First-principles data

NbTiAlO6 in Pc, #7 / r2SCAN / density ρ: 4.69 g/cm3 / energy above the lowest-energy combination of other phases: 32 meV atom⁻¹ / cohesive energy Ec: 6.65 eV per atom
Ca2BiMnO6 in P-1, (111) surface / r2SCAN / specific surface energy: 0.7 J/m²
HgAg2GeSe3S in Pmn21, #31 / r2SCAN+rVV10 / atomic volume: 25 Å3/atom
NbVP in Pnma / r2SCAN / net spin moment: 0.0 Bohr magnetons per atom
BeCu2SiTe4 in I-42m, #121 / r2SCAN / net spin moment: 0.0 Bohr magnetons per atom
PdSrSb in Pnma, #62 / r2SCAN / E_f: -1.0 eV per atom
monoclinic silver antimony sulfide in C2/c, #15 / the RPA on the volume (on r2SCAN's orbitals) / V0 (RPA): 23.54 Å3/atom; vs measured: volume = 23.17 Å³/atom (diffraction)
TiV3 in P4/nmm, no spin / r2SCAN / E_f: 0.0 eV per atom
In2CuLiSe4 in I-4, #82, (211) slab / r2SCAN / specific surface energy: 0.6 J/m²
Zn3Rh4As in Im-3m, #229 / r2SCAN+rVV10 / incompressibility: 213 GPa
V5TaC3 in C2/m, #12, (111) slab / r2SCAN / specific surface energy: 2.8 J/m²
half-Heusler lithium zinc antimonide / the relaxation of a second structure type (r2SCAN) / computed Kohn–Sham gap of the ZrBeSi-type polymorph relative to the original structure: -0.33 eV / volume difference of the ZrBeSi-type polymorph relative to the original structure: 5.7 %
ZnK2Te2 in Ibam, #72 / DD-r2SCANH with spin-orbit coupling / Eg^dir − Eg (DD-r2SCANH): 0.22 eV
VTi2O5 in C2/c, #15 / PET-OMat corrected by r2SCAN, by classical dynamics at 300 K / coefficient of linear thermal expansion (CLTE) at 300 K from MD simulations using a DFT-corrected machine-learning potential: 8.2 ×10⁻⁶ K⁻¹
Ga8MgCa4O17 in P1, #1, spin-restricted / r2SCAN+U / atomic volume: 11 Å3/atom
ordered W0.5Mo0.5O2 in P21/c, #14 / r2SCAN+U / shear modulus G: 99 GPa / modulus of elasticity: 259 GPa